When YGa2 (P6/mmm) is measured, the formation enthalpy is -204 kJ/mol, or -0.706 eV per atom (give or take 0.024, by direct synthesis calorimetry). We ran SevenNet-0 (machine-learned potential) on hexagonal intermetallic YGa<sub>2</sub> [P6/mmm, hexagonal] and found that its enthalpy of formation is -0.67 eV per atom.
When Hf3SSe5 [R3] is calculated with r²SCAN+D3(BJ) (remark: doubtful), the hole effective mass m<sub>h</sub>* harmonically averaged over directions is 0.348 m₀.
When Ruddlesden-Popper Sr<sub>2</sub>SnO<sub>4</sub> [I4/mmm, tetragonal] is calculated with r²SCAN+rVV10, the effective mass of electrons is 0.37 m₀.
We ran r²SCAN+rVV10 on CuBrI [P-4m2] and found that its electronic DOS in a window of about ±0.2 eV centered on the Fermi energy is 1.069 states/eV per atom.
We ran MACE-MPA-0 (machine-learned potential) on RuFeNiAl [F-43m] (+1.6% uniaxial strain along [111], other dimensions held) and found that its E(ε) − E(0) is 3.432 meV/atom and its longitudinal stress in uniaxial tension (+) or compression (−) is 5.253 GPa.
When orthorhombic TiSiO<sub>4</sub> [Cmmm, orthorhombic] is calculated with DFT (r2SCAN), the hole effective mass m<sub>h</sub>* harmonically averaged over directions is 1.779 m₀.
When monoclinic ordered Ba<sub>0.5</sub>Sr<sub>0.5</sub>TeO<sub>3</sub> [Pm, monoclinic] is calculated with SevenNet-l3i5+D3(BJ) (machine-learned potential) (remark: without LO-TO splitting), the highest-frequency Γ mode without LO–TO splitting is 711 cm-1.
In the lab, CdTe (F-43m) shows a volume of 34.01 Å³/atom (diffraction). When wurtzite CdTe is calculated with bond-order (force field), the cell volume per atom is 34.1 Å³ per atom.
We ran HSE06@PBE on a two-dimensional structure of BiSbTe<sub>3</sub> (biaxially strained in plane by +1.6%) and found that its calculated E<sub>g</sub> (direct) is 1.321 eV.
When L12 NbCo<sub>3</sub> is calculated with DFT (PBEsol) (remark: doubtful), the electronic DOS in a window of about ±0.2 eV centered on the Fermi energy is 0.986 states/eV per atom.
In the lab, ZrN (Fm-3m) shows a bulk modulus of 248 GPa. When rock-salt ZrN [Fm-3m] is calculated with DFT-LDA, the compression modulus is 286 GPa.
When tetragonal Hf<sub>2</sub>Si<sub>2</sub>PI [P4mm, tetragonal] is calculated with DFT (PBE), the wavenumber of the lowest-lying optical phonon at the Brillouin zone centre (negative if imaginary) is 69.86 cm-1.
When NbWTi2O8 [Cm] (+0.5% isotropic strain within the (001) plane) is calculated with CHGNet 0.3.0 (machine-learned potential), the E(ε) − E(0) is 0.392 meV/atom and the mean biaxial stress (tension positive) is 0.984 GPa.
We ran MACE-MPA-0 (machine-learned potential) on Cu2InGaO4 [C2/m] (at 7.5 GPa) (remark: without LO-TO splitting) and found that its highest-frequency Γ mode without LO–TO splitting is 657 cm-1.
When t-HfO<sub>2</sub> (-3% (110) biaxial strain) is calculated with revPBE, the E(ε) − E(0) is 26.98 meV/atom and the mean biaxial stress (tension positive) is -13.25 GPa.
We ran PBE+D3(BJ) on monoclinic titanium chloride TiCl<sub>4</sub> [P2/c, monoclinic] (-2.4% biaxial strain in (001), no Poisson relaxation) and found that its E(ε) − E(0) is 3.950 meV/atom and its mean biaxial stress (tension positive) is -0.841 GPa.
When cubic gallium yttrium nitride Ga<sub>3</sub>YN<sub>4</sub> [P-43m, cubic] is calculated with GFN1-xTB (tight binding), the cell volume per atom is 11.6 Å³ per atom.
When cubic intermetallic PdNi<sub>3</sub> [Fm-3m, cubic] is calculated with PET-OMat-S (machine-learned potential) (remark: doubtful: the cell is unstable against strain in DFT), the C11 is 143.3 GPa, the C12 is 203.5 GPa and the C44 is 116.7 GPa.
When In2O [Pn-3m] is calculated with PBE+D4, the DOS at the Fermi level is 0.480 states/eV per atom.
We ran MACE-MPA-0 (machine-learned potential) on rhombohedral ordered Ba<sub>0.5</sub>Sr<sub>0.5</sub>O [R-3m, rhombohedral] (-3% (0001) biaxial strain) and found that its E(ε) − E(0) is 16.76 meV/atom and its mean biaxial stress (tension positive) is -4.787 GPa.
We ran DFT (PBEsol) on tetragonal strontium bismuth niobium oxide Sr<sub>2</sub>BiNbO<sub>6</sub> [P4/mmm, tetragonal] (lattice fixed to that of Sr<sub>2</sub>InNbO<sub>6</sub>) and found that its mean nearest-neighbor separation is 2.157 Å and its average of the 6 shortest interatomic distances from the Bi site is 2.096 Å.
We ran DFT-LDA on a two-dimensional structure of hafnium sulfide HfS<sub>2</sub> (uniaxially strained by +4% along a shortest lattice vector, transverse dimensions unchanged) and found that its CBM depth below vacuum is 5.49 eV.
When Zn5S3Se2 [I-4m2] is calculated with revTPSS (remark: doubtful: it includes the strain energy of another functional's geometry), the enthalpy of formation is -0.68 eV per atom.
We ran MACE-MPA-0 (machine-learned potential) on EuSrTi2O6 [P4/mmm] and found that its wavenumber of the lowest-lying optical phonon at the Brillouin zone centre (negative if imaginary) is -28.56 cm-1.